Simulation summary

- YPdAgGe₂ in I-4m2: BEEF-vdW computed E_gap 0.00 eV
- TiIrRhCu in Pmmm: PET-OMAD-S (machine-learned potential) (remark: without LO-TO splitting) highest phonon wavenumber at q = 0 (without LO–TO splitting) 233 1/cm
- ordered TiSe₁.₅Te₀.₅ in P-6m2: r2SCAN+rVV10 (remark: without LO-TO splitting) highest phonon wavenumber at q = 0 (without LO–TO splitting) 306 1/cm
- full-Heusler Co₂MnGa, ε_[110] = +1.6%, uniaxial: optB86b-vdW computed E_gap 0.00 eV; vs measured: unstrained Co2MnGa (L2_1 full Heusler, Fm-3m): band gap = 0 eV (metallic, no gap)
- Ti2H in C2/m: r²SCAN density of electronic states g(E) within roughly 0.2 eV on either side of the Fermi level 1.014 states/eV per atom, ⟨v_F⟩ 3.566 10⁵ m/s, ħω_p (directional average) 5.637 eV, product of resistivity and electron mean free path, averaged over directions 5.985 10⁻¹⁶ Ω m²
- alpha-Zn2V2O7 in C2/c, +3% biaxial strain in the (001) plane, other dimensions held: r2SCAN+D3(BJ)-ATM mean high-frequency relative permittivity 3.980, static refractive index n(0) averaged over directions 1.995
- BeZnTeS in Cm: PBEsol longitudinal wave velocity of the polycrystalline aggregate 4.947 km/s, S-wave velocity of the polycrystalline material 2.789 km/s, Debye temperature from elastic constants 338.6 K
- ScPt2Ni in P4/mmm: optPBE-vdW bulk elastic modulus 177 GPa